Calculated properties

| Formula | Space group | System | Method | Remark | Result | lab value |
|---|---|---|---|---|---|---|
| Ga4TeSeS2 | Pm, #6 | - | PBE | doubtful | ε_∞ (isotropic average) 8.575; direction-averaged n(0) 2.928 | - |
| GeSSe | P3m1 | neutral S vacancy (site 2 of 2), 24-atom cell | LDA | - | density of states within about 0.4 eV of the Fermi energy 0.232 states/eV per atom | - |
| Ga2AlInSb4 | Pm | - | LDA | - | crystal density 5.440 g/cm3; average nearest-neighbor distance 2.644 Å; average distance between Al and its 4 nearest neighbours 2.649 Å; average distance between In and its 4 nearest neighbours 2.747 Å | - |
| alpha-Sn | Fd-3m | - | PBE | - | cell volume per atom 37 Å^3/atom | volume = 34.19 Å³/atom (diffraction) |
| 2H-NbLiS2 | - | (11-20) facet, 6.7 Å film | PBEsol | - | conduction band minimum below the vacuum level 3.9 eV | - |
| ZrSSe | P3m1, #156 | freestanding sheet, 1 layer | PBE+D3(BJ) | - | calculated energy gap 0.6 eV | ZrSSe (P-3m1): band gap = 1.46 eV (single crystal, n-type, approximate) |
| wurtzite carborundum | - | (10-10) facet, 8.0 Å film, hydrogen-capped | r²SCAN+D4 | - | calculated energy gap 3.4 eV | bulk SiC (2H, P63mc): band gap = 3.2 eV |
| MnCaLi3N3 | R-3, #148 | Sb dopant on a Ca site, 1 in 4 | PBE | - | substitutional energy 4.0 eV | - |
| Y2PCl3 | P4/mmm, #123 | neutral P vacancy defect, 24-atom cell | PBEsol | doubtful | density of states within about 0.4 eV of the Fermi energy 0.210 states/eV per atom | - |
| ZnLi | Pm-3m, #221 | - | SevenNet-l3i5 (machine-learned potential) | - | cell volume per atom 15 Å^3/atom | ZnLi (Fd-3m): volume = 15.14 Å³/atom (diffraction) |
| MoWO6 | Pm, #6 | - | PBE | doubtful: it includes the strain energy of another functional's geometry | heat of formation -2.0 eV per atom | - |
| C | - | As substituting for C in a sheet, 1 in 32 | PBE | doubtful | conduction band minimum below the vacuum level 4.1 eV | - |
| elemental silicon-III | - | (001) facet, 6.7 Å film, hydrogen-capped | LDA | - | calculated energy gap 0.7 eV | bulk Si (BC8, Ia-3): band gap = 0.03 eV (direct) |
| WNbSi4 | Cmmm, #65 | - | PBE | without LO-TO splitting | maximum zone-center phonon frequency (no LO-TO splitting) 389 cm⁻¹ | - |
| GaInSe2 | P6_3mc, #186 | freestanding sheet, 1 layer | LDA | - | cleavage energy 0.2 J/m2 | - |
| ZrHf2TiO8 | C222 | - | PBE | - | average distance between Hf and its 6 nearest neighbours 2.082 Å | - |
| Ga2CO | P3m1, #156 | neutral C vacancy defect, 36-atom cell, from the pure elements | PBE | doubtful: it includes the strain energy of another functional's geometry | energy of formation -0.5 eV | - |
| TiZrHf2N4 | Pmmm, #47 | - | PBEsol | - | lattice parameter a 3.142 Å; length of lattice vector b 4.455 Å; unit cell dimension c 6.284 Å | - |
| Sn3CuO4 | P4mm, #99 | - | r²SCAN+rVV10 | - | lattice parameter a 3.803 Å; unit cell dimension c 8.998 Å | - |
| Au3In | I4/mmm | - | PBE | - | density of states within about 0.2 eV of the Fermi energy 0.302 states/eV per atom; average electron speed at the Fermi level 10.80 10⁵ m/s | - |
| scandium orthotantalate (ScTaO4) | Cmc2_1, #36 | - | PBEsol | - | heat of formation -3.1 eV per atom | - |
| TiHfSi4 | F222, #22 | (110) facet, 6.3 Å film | r2SCAN | doubtful: it includes the strain energy of another functional's geometry | surface energy 2.2 J/m2 | - |
| NiB | Cmcm | (100) surface, 4.3 Å film | BLYP | - | density of states within about 0.2 eV of the Fermi energy 0.543 states/eV per atom | - |
| Zn3GeO4 | R3m, #160 | (11-20) facet, 5.1 Å film | PBE | - | average nearest-neighbor distance 1.899 Å; slab thickness between the outermost nuclei 4.048 Å; smallest interatomic separation 1.816 Å | - |
| MoGeSi | I4mm | (110) surface, 9.2 Å film | PET-OMAD-S (machine-learned potential) | - | surface energy 1.9 J/m2 | - |
| ScAlO3 | R3c | Mg substituting for Al, 1 in 8 | PBEsol | - | lattice parameter a 5.093 Å; unit cell dimension c 13.26 Å; mean distance between the dopant and its 6 nearest neighbours 2.045 Å; change in average atomic volume 1.844 % | - |
| AlGa | Cmmm, #65 | (100) facet, 10.1 Å film | PET-MAD-S 1.6 (machine-learned potential) | - | surface energy 0.7 J/m2 | - |
| ZrSeTe | - | Bi dopant on a Te site in a sheet, under -2% of biaxial strain in its plane, 25% Bi | PBE | doubtful | WF 4.9 eV | - |
| GaScN2 | P3m1, #156 | (11-20) facet, 6.7 Å film | PBE | doubtful: it includes the strain energy of another functional's geometry | surface energy 1.4 J/m2 | - |
| rhombohedral barium metatitanate | - | Cs dopant on a Ba site, under -1.6% of biaxial strain in the (0001) plane, 1 in 7 | PBE | - | lattice parameter a 5.647 Å; unit cell dimension c 7.178 Å; mean distance between the dopant and its 12 nearest neighbours 2.929 Å; change in average atomic volume 0.638 % | - |
| AlInN2 | P3m1, #156 | O dopant on a N site (next to 3 Al and 1 In), 1 in 18 | PBEsol | - | calculated largest energy gap near the Fermi level 0.662 eV; calculated occupied-unoccupied gap 0.000 eV | Al0.5In0.5N (alloy, wurtzite, P63mc): optical gap = 2.56 eV (film, sputtered on sapphire, degenerate n-type 10^20-10^21 cm-3, Burstein-Moss shifted) |
| Ge3Si3N8 | C2 | neutral Ge vacancy (site 2 of 2), 28-atom cell | PBEsol | - | net spin magnetic moment per cell 4 Bohr magnetons | - |